[r²SCAN] Sr3MgSn2 in P2_1/m: atomic volume = 34 Å^3/atom
[r²SCAN] Li3AgB2 in P3m1: E_f = -0.1 eV/atom
[PBE] lead titanium oxide (PbTiO3) in P4_122: atomic volume = 13 Å^3/atom [measured: PbTiO3 (P4mm): volume 12.67 Å³/atom (158 K, diffraction)]
[r2SCAN+D4] Si3Br2Cl5 in P-1: density = 2.49 g/cc, signed distance to the hull of all other phases (positive above) = 193 meV/atom
[r2SCAN+rVV10] NaCrAs in P4/nmm: atomic volume = 19 Å^3/atom
[PBE] Na2Nb3B10 in P6/mmm: shear modulus G = 120 GPa, modulus of elasticity in tension = 286 GPa
[HSE06] trigonal Na4Ti5O12: theoretical direct gap Eg^dir = 4.25 eV
[r2SCAN+rVV10] Na2AgCl3 in I4/mmm: density = 3.39 g/cc, signed distance to the hull of all other phases (positive above) = 5 meV/atom, cohesive energy of the solid = 3.21 eV/atom